Ac2AlInTe4 (Pm) by DFT (LDA) -> hole effective mass (harmonic mean over directions) 0.254 m0, enthalpy of mixing ΔH_mix from the P21/m end members AcAlTe2 and AcInTe2 7.609 meV atom⁻¹
BaSrCa2Bi2O (I4mm) by DFT-r2SCAN -> wavenumber of the lowest-lying optical phonon at the Brillouin zone centre (negative if imaginary) 53.34 cm^-1
LaNi2P2 (I4/mmm), +2% biaxial strain in the (001) plane by DFT-PBEsol -> volume 15.2 A^3/atom; vs lab value: unstrained LaNi2P2 (I4/mmm): volume = 15.47 Å³/atom (diffraction)
hexagonal tripotassium antimonide by PET-OMAD-S (machine-learned potential) (remark: without LO-TO splitting) -> maximum zone-center phonon frequency (no LO-TO splitting) 130 cm^-1
B2 ruthenium monosilicide, [111] axis strained uniaxially by -3.6% by DFT-PBEsol -> volume 12.2 A^3/atom
MnRuAuAl (F-43m) by DFT-PBEsol (remark: without LO-TO splitting) -> maximum zone-center phonon frequency (no LO-TO splitting) 278 cm^-1
Hf2ZnN (R-3m) by DFT-r2SCAN -> electrical resistivity at 300 K 25.5 μΩ·cm
NbPt2S5Se (P3m1) by PBEsol+DMFT -> largest screened d-shell local moment in the paramagnetic phase 0.212 μ_B, maximum instantaneous local moment of a d shell 1.696 μ_B, QP mass enhancement 1.144